Calculated properties

Crystal & Symmetry & Functional & Atomic volume [Å^3/atom] & observed \\
\hline
NNa$_{2}$O$_{5}$W$_{2}$ & P4/mmm & r²SCAN & 11.7 & - \\
Hf3Ru3As2P & P-62m & r²SCAN & 15.6 & - \\
YPt & Cmcm & r²SCAN & 22.1 & - \\
orthorhombic MgN$_{2}$Si & Pna2$_{1}$ & r2SCAN+rVV10 & 10.6 & - \\
GeO$_{6}$Si$_{2}$ & C2/c & r²SCAN & 12.8 & - \\
GdMnNi3Cu & R3m & r²SCAN & 14.0 & - \\
tungsten selenide WSe$_{2}$ & C2/m & r2SCAN+rVV10 & 21.3 & WSe2 (P63/mmc): volume 20.15 Å³/atom (diffraction) \\
CoNiPtSi6 (cobalt nickel platinum silicide) & Imm2 & r²SCAN & 13.7 & - \\